Simulation summary

Calculations on BaMgO2 in P4/nmm (at 8 GPa) with HSE06 hybrid DFT yield a computed band gap of 4.3 eV.

With rMGGAC, we obtain for AcAg2BS4 in I222 (-3.6% uniaxial strain along [100]) a computed band gap of 1.1 eV.

With DD-PBE0+SOC, we obtain for LaAgMo2O8 in I-4 a computed band gap of 4.8 eV.

When unstrained SnTe (Fm-3m) is measured, the band gap is 0.18 eV. With r2SCAN meta-GGA, we obtain for rock-salt SnTe in Fm-3m (+3% uniaxial strain along [110]) a computed band gap of 0.0 eV.

Calculations on CuAgHgSnSe4 in I-4 with HSE06 hybrid DFT yield a computed band gap of 0.2 eV.

With HSE12s, we obtain for Hf2PbN in P63/mmc a computed band gap of 0.0 eV.

Calculations on LiNbOsSn in F-43m with HSE06 hybrid DFT yield a computed band gap of 0.9 eV.

Calculations on GaNbO4 in C2/m with DD-r²SCANH+SOC yield a computed band gap of 6.2 eV.

Calculations on CdInGaSe2Te2 in C2 (-2.4% uniaxial strain along [001]) with TASK yield a computed band gap of 2.1 eV.

When unstrained KSrCO3F (P-6m2) is measured, the optical gap is 6.36 eV (single crystal, UV transmission cut-off wavelength). Calculations on KSrCO3F in P-6m2 (-3% biaxial strain in the (0001) plane, other dimensions held) with r2SCAN meta-GGA yield a computed band gap of 4.8 eV.

Calculations on In2SnPb in I-4m2 (+1% uniaxial strain along [010]) with SOGGA yield a computed band gap of 0.0 eV.

In experiments on LaPt2Ge2 (P21/c), the band gap is 0 eV (a metal, no gap). Calculations on LaPt2Ge2 in I4/mmm with r²SCAN+rVV10+SOC yield a computed band gap of 0.0 eV.